Calculated properties

* hexagonal lead(II) telluride (space group P6$_{3}$/mmc, hexagonal): GFN1-xTB (tight binding) volume 30.1 Å³/atom; vs lab value: PbTe (Fm-3m): volume = 33.36 Å³/atom (120 K, diffraction)
* indium gallium sulfide InGaS$_{2}$, atomically thin sheet: DFT (PBEsol) mean distance to the nearest neighbour 2.428 Å, height between the outermost atoms 4.915 Å, lattice constant a 3.697 Å, mean distance from the S site to its 3 nearest neighbours 2.428 Å
* monoclinic tantalum platinum sulfide TaPtS$_{4}$ (space group P2/m, monoclinic): DFT-LDA (remark: doubtful: it includes the strain energy of another functional's geometry) energy of formation -0.72 eV/atom
* rhombohedral cobalt ruthenium silicide Co$_{3}$RuSi$_{4}$ (space group R3, rhombohedral): DFT (PBE) energy of formation -0.58 eV/atom
* zinc-blende ZnS, under uniaxial strain of -2.4% in the [110] direction: r2SCAN meta-GGA volume 19.2 Å³/atom; vs lab value: unstrained ZnS (F-43m): volume = 19.78 Å³/atom (diffraction)
* D03 Fe$_{3}$Ge: RPBE mean Fermi velocity 3.251 10⁵ m/s, spin polarisation near the Fermi level -27.69 %, largest spin moment on one atom 2.540 μB; vs lab value: Fe3Ge (Pm-3m): ordered moment = 2.2 μB (for Fe, magnetization and Mossbauer spectroscopy)
* trigonal TiTa$_{3}$Co$_{8}$ intermetallic (space group P3m1, trigonal), under uniaxial strain of -0.75% in the [0001] direction: MACE-MPA-0 (machine-learned potential) volume 12.6 Å³/atom
* tetragonal lithium silver bromide Li$_{4}$AgBr$_{5}$ (space group I4/mmm, tetragonal): PET-MAD-S 1.6 (machine-learned potential) volume 21.6 Å³/atom
* rhombohedral indium lead selenide InPbSe (space group R-3m, rhombohedral): rev-vdW-DF2 energy of formation -0.11 eV/atom
* monoclinic scandium indium nitride ScInN$_{2}$ (space group C2/m, monoclinic): mBJ mean electron mass 0.56 m_e
* trigonal tantalum tin platinum sulfide TaSnPtS$_{6}$ (space group P3m1, trigonal), at p = 1 GPa: rev-vdW-DF2 density of states within about 0.2 eV of the Fermi level 0.234 states/eV per atom
* alpha-calcium pentafluoroaluminate (space group C2/c, monoclinic), [001]–[010] shear strain: +3%: PBE0@PBE theoretical smallest direct gap 10.17 eV
* cubic MnFeNi$_{6}$ intermetallic (space group Fm-3m, cubic), -2.25% (001) biaxial strain: r2SCAN meta-GGA density of states within about 0.2 eV of the Fermi level 0.461 states/eV per atom, spin polarisation near the Fermi level -38.81 %, largest spin moment on one atom 3.405 μB
* rhombohedral strontium aluminum zirconium oxide SrAl$_{2}$ZrO$_{6}$ (space group R32, rhombohedral): HSE06 hybrid DFT theoretical band gap 5.02 eV
* orthorhombic lead tin telluride PbSnTe$_{2}$ (space group Pmma, orthorhombic), biaxially strained by +1% in the (001) plane, cell otherwise fixed: r2SCAN meta-GGA energy relative to the unstrained cell 2.026 meV/atom, mean in-plane stress, positive in tension 0.966 GPa
* monoclinic Mg$_{3}$Cd$_{3}$S$_{4}$Se$_{2}$ (space group Cm, monoclinic): AM05 (remark: doubtful: it includes the strain energy of another functional's geometry) energy of formation -0.94 eV/atom